First-principles data

[PBE] RuCoSi4 (P4/mmm): D(E) averaged from about 0.2 eV below to about 0.2 eV above E_F = 0.440 states/eV per atom, modulus of rigidity (Hill average) = 56.39 GPa, E_VRH = 152.3 GPa, C11 = 229.7 GPa, C12 = 110.8 GPa, C13 = 159.3 GPa
[PW91] PbO2, sheet: ionization energy = 8.17 eV
[PBEsol] TiCu (Amm2), -3% uniaxial strain along [100], other dimensions held: D(E) averaged from about 0.2 eV below to about 0.2 eV above E_F = 1.008 states/eV per atom
[PBEsol] InAlSb2 (Ima2): volume = 31.9 Å³/atom
[PBE] PtAgCuCo (Pmmm): theoretical density = 12.35 g/cc, ⟨d_NN⟩ = 2.641 angstrom, cell parameter a = 3.433 angstrom, b-axis lattice constant = 4.014 angstrom, cell parameter along the c axis = 4.151 angstrom, average Co-site bond length (12 nearest neighbors) = 2.740 angstrom
[PBEsol] Zn2Ga3AlO8 (R-3m), +0.75% biaxial strain in the (0001) plane: conduction-band effective mass = 0.26 m_0
[HSEsol] indium mononitride (InN) (F-43m), -4.5% biaxial strain in the (001) plane, other dimensions held: computed electronic band gap = 0.59 eV [experimental value: unstrained InN (zincblende, F-43m): band gap = 0.61 eV (direct)]
[PBEsol] BNbSi2 (R3m), at 8 GPa: D(E) averaged from about 0.2 eV below to about 0.2 eV above E_F = 0.426 states/eV per atom, mean Fermi velocity ⟨v_F⟩ = 5.207 10⁵ m/s
[r2SCAN] Sb3GaPAs3 (Pmm2): D(E) averaged from about 0.2 eV below to about 0.2 eV above E_F = 0.195 states/eV per atom
[PBE] AsTaTe4 (Cmmm), at 1 GPa: longest center-to-vertex distance in the As coordination polyhedron = 2.912 angstrom, volume change = -2.003 %
[LDA (VWN)] AgPrH2 (P-3m1), at 1.5 GPa: D(E) averaged from about 0.2 eV below to about 0.2 eV above E_F = 2.633 states/eV per atom, spin polarisation in the vicinity of the Fermi level = 95.63 %, largest on-site spin moment = 1.944 μ_B
[vdW-DF-C09] metallic rhodium (Rh) (Fm-3m): C44 = 207.9 GPa, Hill-averaged Poisson ratio = 0.257, v_L (polycrystal) = 6.431 km s⁻¹, v_t (polycrystal) = 3.677 km s⁻¹, Debye temperature from elastic constants = 509.2 K [experimental value: C44 = 184 GPa (fcc, 300 K), Poisson's ratio = 0.26 (fcc, 293 K), longitudinal speed of sound = 6190 m/s, transverse speed of sound = 3470 m/s, Debye temperature = 480 K (compiled low-temperature limit)]
[PBE+D3(BJ)] ZrSnSe4 (P2/m), +3% biaxial strain in the (100) plane, other dimensions held: energy relative to the unstrained structure = 15.74 meV atom⁻¹, direction-averaged in-plane stress σ_ip (positive for tension) = 3.157 GPa
[PBEsol] Ti2MoCN2 (Imm2): volume = 9.6 Å³/atom
[PET-OMAD-S (machine-learned potential)] HfTlAlBi2 (P-4m2): enthalpy of formation = 0.14 eV atom⁻¹
[PBE] MnFe2CoPt8 (Pmm2): magnetic moment per atom = 1.20 μ_B/atom